Calculated properties

Na2MgSn [P63/mmc] by HSE06 hybrid DFT → theoretical bandgap energy 0.26 eV
LiMgIrAl [P4/nmm, No. 129] by phonons alone in r2SCAN, at 300 K → r2SCAN electron mean free path at room temperature 14.7 nm
rhenium selenide sulfide [F-43m, No. 216], start: r²SCAN by G0W0 from r2SCAN → smallest direct quasiparticle gap from G0W0 on top of r2SCAN 1.74 eV, energy of the minimum direct gap above E_g in r²SCAN-based G₀W₀ 0.64 eV [observed: ReSeS (alloy, P-1): optical gap 1.39 eV (exciton peak in optical absorption)]
AuSiP [R3m] by HSE06 hybrid DFT → theoretical direct gap E_g^dir 1.65 eV, density 6.95 g/cm³, decomposition energy ΔE_d (compound minus competing phases) -105 meV per atom
NaCuCO3 [Ibca, No. 73] by r2SCAN+rVV10 with independent particles and HSE06's gap, where absorption reaches 1 per μm (remark: by direct transitions alone, 0.06 eV above the indirect gap) → absorption onset (α = 1 μm⁻¹) 3.89 eV
Cs3AlCl6 [Fm-3m, No. 225] by r2SCAN meta-GGA → theoretical bandgap energy 5.41 eV
LiZrOsSn [F-43m] by a learned potential, which relaxed it where DFT didn't → average atomic volume at the MLIP-relaxed geometry 17.28 Å3/atom, formation energy after relaxation with a machine-learned potential only -0.111 eV per atom, energy above the hull after geometry optimization with a machine-learning force field alone 377 meV per atom
AlB2-type BaGa2 by r2SCAN meta-GGA → density 5.31 g/cm³, decomposition energy ΔE_d (compound minus competing phases) -53 meV per atom, E_coh per atom 3.15 eV per atom, density of states at the Fermi energy 0.61 per eV per atom
LiSrBi [Pnma, No. 62] by r2SCAN+rVV10 → density 5.88 g/cm³, decomposition energy ΔE_d (compound minus competing phases) -91 meV per atom, E_coh per atom 3.05 eV per atom
O-form phosphorus(V) oxide by r2SCAN meta-GGA → magnetic moment 0.00 μB per atom
chromium monoselenide [Cccm, No. 66] by r2SCAN+rVV10 → largest local moment 3.54 μ_B, magnetization 1.05 T [observed: CrSe (P63/mmc): ordered moment 2.9 μB (powder, for Cr, in the basal plane, neutron diffraction)]
Ho2O2(CN2) [P-3m1, No. 164] by DFT (PBEsol) → αK_T (PBEsol, 300 K) 3.13 MPa/K, magnitude of the PBEsol mean coefficient of linear thermal expansion α_L at room temperature 7.9 10⁻⁶/K